Calculated properties

monoclinic Au5GeO4 (P21/c) was studied in HSE06, where its energy of formation equals -0.24 eV/atom.
The Vac_O[0] defect in monoclinic IrMgO4 (P21/c) was studied in r2SCAN, where its change of the net moment by a vacancy equals 0.93 μB.
In the lab, Ni3S4 (Fd-3m) shows a volume of 15.10 Å³/atom (diffraction). Within r²SCAN+rVV10, Ni3S4 (Fd-3m) is found to have a volume of 14.7 Å³/atom.
Within r²SCAN+rVV10, the (110) surface plane of L21 Au2InYb is found to have a surface energy of 1.10 J/m2.
Interstitial Li in Ag4CdGe2S7 (Cc) was studied in r²SCAN, against HSE06's band edges, where its defect's donor level, below the conduction-band bottom equals 0.06 eV, its defect's acceptor level, above the valence-band top equals 1.82 eV and its defect's deepest level, from the nearer band edge equals 0.06 eV.
Within r2SCAN, the (112) surface plane of tetragonal Ga2Pd8Te (P4/mmm) is found to have a work function of 4.69 eV.
Within r2SCAN, the (001) surface plane of tetragonal AsNd5S4 (I4/mmm) is found to have an adsorption energy of whole NH3 in r2SCAN of -0.71 eV.
Within r2SCAN, monoclinic BaF2O5TeW (P21/c) is found to have a net moment of 0.00 μB/atom.
The (012) surface plane of monoclinic GeInNi2 (P21/m) (spin-paired calculation) was studied in r2SCAN, where its work function equals 4.31 eV.
The (11-21) surface plane of hexagonal AlCuTm (P-62m) was studied in r2SCAN, where its adsorption energy of H by r2SCAN equals -0.93 eV, its adsorption energy of CH3 by r2SCAN equals -0.08 eV and its adsorption energy of H less that of CH3 by r2SCAN equals -0.85 eV.
The Br_i defect in cubic N3Sc3Zr (I-43m) was studied in r2SCAN (remark: with one N atom pushed out of its site, with the framework broken), where its binding energy of one added Br atom equals -0.52 eV.
The Te_Zr defect in cubic zirconium tungstate (P213) was studied in the study of a defect (r²SCAN, against HSE06's band edges), where its defect's formation energy in mid-gap, under the growth that favours it equals 0.87 eV.
Within the study of adsorption in HSE06 (starting from r²SCAN's structures), the (011) surface plane of alpha-copper(II) orthovanadate (P-1) is found to have an adsorption energy of H2O by HSE06 of -0.68 eV.
Within r²SCAN+rVV10, the (110) surface plane of orthorhombic Ga3Th2Zn (Fmmm) is found to have a surface energy of 1.63 J/m2.
Within r²SCAN+U, tetragonal LiNiO4Sb (P4122) is found to have a density of 5.35 g/cm³ and an energy above competing phases of -6 meV/atom.
Within optB86b-vdW, orthorhombic Ca4MgN (Cmcm) is found to have a volume of 27.7 Å³/atom.
rhombohedral CrHo3O6 (R-3) was studied in r²SCAN+rVV10, where its volume equals 13.1 Å³/atom.
Within the study of a defect in HSE06 (with r²SCAN's lattice and size correction), the H_i defect in tetragonal Cd2OTe (I-42d) is found to have a formation energy of interstitial H⁺ at the valence-band top, from H2 gas, by HSE06 of -0.52 eV.
Within a hydrogen-like model (on r²SCAN's band mass), the Be_i defect in rhombohedral ordered In1.5Al0.5O3 (R-3) (remark: a hydrogen-like estimate) is found to have a defect's donor level, below the conduction-band bottom of 0.03 eV and a defect's deepest level, from the nearer band edge of 0.12 eV.
The (100) surface of Pd7Se4 (P21212) was studied in r2SCAN, where its surface energy equals 0.92 J/m2.
Within HSE06, monoclinic Cu4Li2S3 (C2/m) is found to have a calculated least direct gap of 0.96 eV.
Within r²SCAN+rVV10, orthorhombic AsInTeZn (Pmn21) is found to have a density of 5.65 g/cm³, an energy above competing phases of 8 meV/atom and a cohesive energy of 2.91 eV/atom.
BaB2S4 (Cc) was studied in HSE06, where its calculated least direct gap equals 3.69 eV and its calculated band gap with spin-orbit coupling equals 3.59 eV.
Within r²SCAN+rVV10, the (10-17) surface plane of rhombohedral CN4Ti5 (R-3m) is found to have a work function of 3.03 eV.
Within HSE06, Sr3Ga2O6 (R-3) is found to have a net moment of 0.00 μB/atom.
orthorhombic Au4BaCa2 (Immm) was studied in r²SCAN+rVV10, where its bulk modulus equals 56 GPa.
Within r2SCAN, rhombohedral O3TiV (R3c) is found to have a net moment of 0.00 μB/atom.
Hf36O (P-3m1) (no spin) was studied in r2SCAN, where its density equals 13.24 g/cm³, its cohesive energy equals 6.43 eV/atom and its states at Fermi level equals 0.587 per eV per atom.
YO (R-3m) was studied in r2SCAN, where its net moment equals 0.00 μB/atom.
orthorhombic Ba2F8Nb (Pnma) was studied in harmonic phonons (r²SCAN, with PBEsol+U's Born charges), where its lowest optical phonon at Γ (negative if imaginary) by r2SCAN equals 48 cm⁻¹, its highest phonon at Γ without the LO shift by r2SCAN equals 568 cm⁻¹, its lowest phonon among the waves that double the cell (negative if imaginary) by r2SCAN equals 32 cm⁻¹, its most imaginary phonon (negative, or 0 if there is none) by r2SCAN equals 0 cm⁻¹, its top of the phonon spectrum by r2SCAN equals 578 cm⁻¹ and its mean phonon frequency by r2SCAN equals 253 cm⁻¹.
triclinic CuF48In8P7 (P1) was studied in r2SCAN, where its shear modulus equals 4 GPa and its Young's modulus equals 10 GPa.
Be2SeS (P-4m2) was studied in r²SCANh, where its volume equals 15.7 Å³/atom.